Computed values

At the r2SCAN+D3(BJ) level, a sheet of BiSb5Te9 [Cm] (2 layers) shows an ionization energy of 4.9 eV.
At the rev-vdW-DF2 level, the (100) face of antiferrodistortive SrTiO₃ (8.2 Å film) shows an ionization energy of 6.5 eV. When SrTiO3 (cubic perovskite, Pm-3m) is measured, the ionisation energy is 7.5 eV ((001) face, photoelectron spectroscopy).
At the PBE level, the (112̄0) face of Ga₃P₂As [P3m1, #156] (7.8 Å film) shows an ionization energy of 5.2 eV.
According to PBE+D3, the (11-20) surface of LiGaAsI [R3m] (6.2 Å film) has an ionization energy of 5.0 eV.
According to PBE, the (001) face of HfTiO₄ [P2₁/c, #14] (10.4 Å film) has an ionization energy of 6.6 eV.
At the r2SCAN level, the (100) face of SrCu₂O₃ [Pmmn, #59] (8.0 Å film) shows an ionization energy of 4.3 eV.
According to AM05, the (111) face of diamond cubic Si [Fd3̄m, #227] (12.6 Å film, hydrogen-capped) has an ionization energy of 4.7 eV.
According to PBEsol, the (010) face of Ga₂AsP [Cm, #8] (11.7 Å film) has an ionization energy of 5.2 eV.